C54 TiSi2 [Fddd] (P = 3 GPa) was studied in r2SCAN meta-GGA, where its V/N equals 13.7 Å³ per atom. Experimentally, TiSi2 (Fddd) at ambient pressure has a volume of 14.14 Å³/atom (diffraction).

K2NaAsCl6 [Fm-3m] was studied in HSE06@PBE, where its calculated electronic band gap equals 4.03 eV.